Calculated properties

Task: estimate the DFT (r2SCAN) result for FeNi2Te4 in C2/m.
Answer: V/N 19.9 Å^3/atom

Q: What does hybrid DFT (HSE06) give for TaVPt6 in Cmmm?
A: The density of states within about 0.2 eV of the Fermi energy is 0.408 states/eV per atom, the spin polarization near EF is 22.22 % and the largest local magnetic moment (spin contribution) is 1.829 μB.

Q: What does EAM (force field) give for TiPd7 in I4/mmm (remark: without LO-TO splitting)?
A: The highest Γ-point phonon frequency is 252 cm^-1.

Task: estimate the r2SCAN+D4 result for CuAlS2 in P6_3/mmc.
Answer: enthalpy of formation -0.89 eV/atom

Q: What does DFT (r2SCAN) give for TaRhIrAl in Pmmm?
A: The transverse sound velocity vt of the polycrystalline aggregate is 2.457 km s⁻¹ and the Debye temperature ΘD from the average sound velocity is 334.0 K.

Q: What does DFT (r2SCAN) give for CaGa2SiP4 in I-42m (remark: doubtful)?
A: The static dielectric constant κ is 12.9.

Task: estimate the MACE-MPA-0 (machine-learned potential) result for CaLaRhNi in Amm2 (remark: without LO-TO splitting).
Answer: highest Γ-point phonon frequency 186 cm^-1

Task: estimate the MACE-MPA-0 (machine-learned potential) result for CoPt2Al4 in R-3m (+1.2% isotropic strain within the (0001) plane).
Answer: strain energy 3.958 meV/atom and mean in-plane stress (negative in compression) 3.496 GPa

Task: estimate the DFT (PBEsol) result for Zr2AgAl in P4/mmm.
Answer: elastic tensor component C13 95.30 GPa, elastic tensor component C33 170.4 GPa, elastic tensor component C44 83.52 GPa, Poisson's ratio (Voigt–Reuss–Hill average) 0.308, longitudinal wave speed cL in a polycrystal 5.081 km s⁻¹ and transverse sound velocity vt of the polycrystalline aggregate 2.676 km s⁻¹

Task: estimate the hybrid DFT (HSE06) result for CuAl3 in Pm-3n.
Answer: V/N 15.3 Å^3/atom

Task: estimate the rVV10 result for Al2P2SeS5 in Cm.
Answer: enthalpy of formation -0.57 eV/atom

Task: estimate the HSE06+D3(BJ) result for SO2 in Aea2.
Answer: V/N 18.1 Å^3/atom
Measurements on it find a volume of 18.45 Å³/atom (143 K, diffraction).

Q: What does TPSS give for 2H-AgAlO2?
A: The V/N is 11.2 Å^3/atom.
As measured, AgAlO2 (P63/mmc) has a volume of 11.09 Å³/atom (diffraction).

Task: estimate the DFT (r2SCAN) result for zinc-blende CdSe in F-43m (+2% biaxial strain in the (110) plane).
Answer: mass density 5.387 g/cm3, avg. NN distance rNN 2.671 Å, min. Se–1NN distance 2.671 Å, longest Se bond length in the first coordination shell 2.683 Å and strain along the (110) plane normal -1.936 %
When unstrained CdSe (zinc blende, F-43m) is measured, the density is 5.66 g/cm³.

Task: estimate the DFT (PBEsol) result for Ta2AlC in R-3m.
Answer: bulk modulus 194 GPa
Measurements on Ta2AlC (P63/mmc) find a bulk modulus of 251 GPa (by compression in a diamond-anvil cell).

Q: What does DFT (r2SCAN) give for TaPd2Al in P4/mmm (+1% isotropic strain within the (001) plane)?
A: The V/N is 15.2 Å^3/atom.

Q: What does DFT (PBEsol) give for K2InF5 in P4/mmm (remark: doubtful: the cell is unstable against strain in DFT)?
A: The elastic tensor component C11 is 31.47 GPa, the elastic tensor component C12 is 4.12 GPa, the elastic tensor component C13 is 6.80 GPa, the elastic tensor component C33 is 111.3 GPa and the elastic tensor component C44 is -6.92 GPa.

Q: What does DFT-LDA give for InAl3SbAs3 in P3m1 (+3% biaxial strain in the (10-10) plane)?
A: The strain energy is 17.36 meV/atom and the mean in-plane stress (negative in compression) is 3.653 GPa.

Q: What does hybrid DFT (HSE06) give for SrVAsO6 in P312?
A: The bulk modulus is 118 GPa.

Task: estimate the hybrid DFT (HSE06) result for WO3 in P-42_1m (remark: without LO-TO splitting).
Answer: highest Γ-point phonon frequency 1083 cm^-1

Q: What does DFT (r2SCAN) give for HgZnSSe in P3m1?
A: The V/N is 24.2 Å^3/atom.

Task: estimate the r2SCAN+D3(BJ) result for NbSn3S8 in P-3m1.
Answer: mass density 4.325 g/cm3, avg. NN distance rNN 2.523 Å, lattice parameter along the a axis 7.308 Å, unit cell dimension c 5.857 Å, average distance d_avg from Sn to the 6 nearest atoms 2.577 Å and average distance d_avg from Nb to the 6 nearest atoms 2.490 Å

Task: estimate the PET-OMat-S (machine-learned potential) result for Y2Co2RhSn in C2/m.
Answer: V/N 18.0 Å^3/atom

Q: What does MACE-MPA-0 (machine-learned potential) give for AlSc2In in Pmmm (remark: without LO-TO splitting)?
A: The highest Γ-point phonon frequency is 244 cm^-1.